Formula & Space group & System & Method & Remark & Result & experiment \\
\hline
WVO4 & Pmn21 & -1.5% biaxial strain in the (010) plane & PBE & - & lattice parameter along the a axis 2.796 angstrom; lattice parameter b 9.695 angstrom; unit cell dimension c 4.721 angstrom; D_calc 7.754 g cm⁻³; avg. NN distance rNN 1.934 angstrom; min. V–1NN distance 1.899 angstrom & - \\
Sn2S3Se & No. 44 & uniaxial strain ∥ [100]: +2.4%, transverse dimensions constant & GLLB-SC & - & computed energy gap 1.86 eV & - \\
defect chalcopyrite HgGa2Se4 & - & -2% isotropic strain within the (110) plane & PET-MAD-S 1.6 (machine-learned potential) & - & cell volume per atom 25.5 Å3/atom & - \\
YGaN2 & R-3m & - & PET-OMAD-S+D3(BJ) (machine-learned potential) & - & formation energy -1.07 eV per atom & - \\
rhombohedral Sb & R-3m & +1% uniaxial strain along [11-20] & PBEsol & - & strain energy 0.449 meV atom⁻¹; applied uniaxial stress (σ > 0 for tension) 0.598 GPa & - \\
AuInSn3 & Cc & - & PET-MAD-S 1.6 (machine-learned potential) & without LO-TO splitting & top zone-centre optical mode 136 1/cm & - \\
InGa2N3 & No. 8 & +2% isotropic strain within the (100) plane & PBE0@PBE & - & computed energy gap 1.92 eV & - \\
Lu2ScGa9 & No. 164 & - & PET-OMAD-S (machine-learned potential) & - & formation energy -0.52 eV per atom & - \\
PbSnSSe & No. 5 & - & HSE03 & doubtful: it includes the strain energy of another functional's geometry & energy per atom referenced to the P2/m atomic arrangement -10.36 meV atom⁻¹ & - \\
Pb2TiSnO6 & No. 38 & shear strain of +6.75% between the [001] and [010] directions & PBEsol+U & - & computed minimum vertical band gap 2.038 eV & - \\
SrCu2Sb2 & No. 129 & -1% isotropic strain within the (001) plane & r2SCAN & - & average DOS within approximately ±0.2 eV of the Fermi level 0.275 states/eV per atom; strain energy 1.679 meV atom⁻¹; average in-plane stress (tensile positive) -1.084 GPa & - \\
Sr3Sn2O7 & No. 139 & - & PBEsol & - & directional harmonic mean hole mass ⟨1/mh*⟩⁻¹ 1.276 m₀ & - \\
Cu2ScGaO4 & No. 164 & - & MACE-MPA-0 (machine-learned potential) & - & lowest optical-branch frequency at the BZ center (negative for an imaginary mode) 51.16 1/cm & - \\
BaSi2 & P6/mmm & at 1 GPa & SevenNet-0 (machine-learned potential) & - & cell volume per atom 25.1 Å3/atom & BaSi2 (P6/mmm) at ambient pressure: volume 26.87 Å³/atom (diffraction) \\
LiAlO2 & No. 166 & - & HSE06 & - & computed minimum vertical band gap 5.511 eV & - \\
Ge3C & No. 115 & uniaxial strain ∥ [100]: +2%, transverse dimensions constant & PW91 & - & average DOS within approximately ±0.2 eV of the Fermi level 0.112 states/eV per atom & - \\
Zn4GeSiO8 & No. 82 & uniaxial strain ∥ [001]: +1.5%, transverse dimensions constant & HSE06@PBE & - & computed minimum vertical band gap 4.274 eV & - \\
Co2B & I4/mcm & - & PBEsol & - & computed energy gap 0.00 eV & band gap 0 eV (a metal, no gap) \\
Cd4S3Se & No. 156 & - & PET-OMat-S+D3(BJ) (machine-learned potential) & - & cell volume per atom 26.1 Å3/atom & - \\
CuSO3 & No. 11 & - & MACE-MPA-0+D3(BJ) (machine-learned potential) & - & bulk elastic modulus 42 GPa & - \\
Gd3AlGe & Pm-3m & - & revPBE & doubtful & average DOS within approximately ±0.2 eV of the Fermi level 0.856 states/eV per atom; spin polarization near EF -49.19 % & - \\
InSe & P63/mmc & - & PBE+D3(BJ) & - & D(EF) 0.297 states/eV per atom; ⟨vF⟩ 8.118 10⁵ m/s; VRH shear modulus G 26.72 GPa; isotropic Young's modulus in the Voigt–Reuss–Hill (VRH) scheme 68.87 GPa; ΔE (vs. R3m phase) 52.95 meV atom⁻¹ & - \\
Au & Fm-3m & - & r2SCAN & - & bulk elastic modulus 155 GPa & bulk modulus 165 GPa \\
Mg4As2O9 & P-3c1 & -3.6% biaxial strain in the (0001) plane, other dimensions held & PBE & doubtful & directional harmonic mean hole mass ⟨1/mh*⟩⁻¹ 1.850 m₀ & - \\